Simulation summary

rVV10 predicts that Co2InB2 (Cmmm, #65) has a near-Fermi-level density of states (DOS, window half-width ≈ 0.4 eV) of 0.524 states/eV per atom.
PBEsol predicts that V2CGe (P6_3/mmc, #194) has a basal-plane ρe-ph at 300 K of 20.42 μΩ cm, a ρph(300 K) along c of 29.23 μΩ cm, an electron-phonon mass enhancement parameter λ of 0.440 and a 300 K electron mean free path of 4.928 nm. In experiments on V2CGe (P63/mmc), the resistivity is 36 μΩ cm (300 K) and the resistivity is 21 μΩ cm (295 K).
PBEsol predicts that CaSO2 (Aea2, #41) has a mean atomic volume of 13.9 Å³ per atom.
MS1 predicts that Cu2In2STe3 (C2, #5) (remark: doubtful: the gap is so narrow that the bands may be inverted) has a conduction-band effective mass of 0.04 m₀.
rVV10 predicts that GaCl2I (P-1, #2) (P = 2 GPa) has a lowest Γ-point phonon frequency excluding acoustic modes (imaginary reported as negative) of 36.15 cm⁻¹.
vdW-DF-C09 predicts that MnCo2Al (Fm-3m) (remark: doubtful: the average over energy may be far from the value at the Fermi level itself, and can even change the other way) has a near-Fermi-level density of states (DOS, window half-width ≈ 0.2 eV) of 0.529 states/eV per atom.
r2SCAN+D3(BJ)-ATM predicts that Hf3TaN4 (Pmm2, #25) (uniaxial strain ε = +0.75% along [100]) has a calculated energy gap of 0.00 eV.
PBEsol gives alpha-Ti (P63/mmc) (-1.6% uniaxial strain along [1-100]) an average lateral strain of 0.500 %.
r²SCAN predicts that H8PNF2 (F-43m) has a ΔHf of -0.68 eV per atom.
r²SCAN predicts that Nb2Ru (P-3m1, #164) (P = 2 GPa) has a near-Fermi-level density of states (DOS, window half-width ≈ 0.2 eV) of 0.432 states/eV per atom.
LDA predicts that As2S5 (arsenic pentasulfide) (Fdd2, #43) has a ΔHf of -0.13 eV per atom. Experiment gives As2S5 (amorphous) a formation enthalpy of -146 kJ/mol (298.15 K).
PBEsol predicts that Li2InAlS2Se2 (C2, #5) has a ΔHf of -1.03 eV per atom.